Calculated properties

ordered CdS₀.₂Te₀.₈ (Cm, no. 8) by PBE+D3 → calculated largest Eg near the Fermi energy 0.338 eV, calculated energy separation between the highest filled and lowest empty states 0.338 eV
Sc₃InGa₂N₆ (P3m1, no. 156), neutral V_{Ga} center (site 1 of 2), periodic cell with 48 atoms by B3LYP → calculated largest Eg near the Fermi energy 0.756 eV, calculated energy separation between the highest filled and lowest empty states 0.000 eV, net μ_spin per cell 1 Bohr magnetons, maximum local spin moment 0.283 Bohr magnetons
Ga₃Al₂AsSb₄ (Imm2, no. 44) by DFT-LDA → calculated largest Eg near the Fermi energy 0.369 eV, calculated energy separation between the highest filled and lowest empty states 0.369 eV
wurtzite lithium bromide by PBE0 → calculated largest Eg near the Fermi energy 6.895 eV, calculated energy separation between the highest filled and lowest empty states 6.895 eV [lab value: LiBr (rock salt, Fm-3m): band gap = 7.6 eV (mostly low-temperature values)]
β-trisilicon tetranitride, neutral V_{N} center (site 1 of 2), periodic cell with 28 atoms by DFT-LDA (remark: doubtful) → calculated largest Eg near the Fermi energy 1.252 eV [lab value: undoped Si3N4 (Fd-3m): band gap = 5.05 eV]
MgScGaO₄ (Imma, no. 74), neutral V_{Ga} center, periodic cell with 28 atoms by DFT (PBEsol) → calculated largest Eg near the Fermi energy 2.921 eV, calculated energy separation between the highest filled and lowest empty states 0.000 eV
Ge₇Si₅ (C2, no. 5), Ga_{Si} center (next to 2 Ge and 2 Si), with 20% gallium by DFT (PBEsol) → calculated largest Eg near the Fermi energy 0.312 eV, calculated energy separation between the highest filled and lowest empty states 0.000 eV
Hf2ZrSnO8 (Pmmm), neutral O vacancy (next to 3 Hf), 24-atom cell by r2SCAN+rVV10 → calculated largest Eg near the Fermi energy 2.652 eV, calculated energy separation between the highest filled and lowest empty states 0.000 eV